First-principles data

- diamond-cubic Ge (space group Fd-3m): GFN1-xTB (tight binding) (remark: without LO-TO splitting) highest optical phonon frequency at Γ 228 cm-1 [experimental value: highest zone-centre phonon = 301 cm⁻¹ (Raman spectroscopy)]
- Si$_{2}$C$_{3}$ (space group #160): rSCAN average DOS within approximately ±0.2 eV of the Fermi level 0.140 states/eV per atom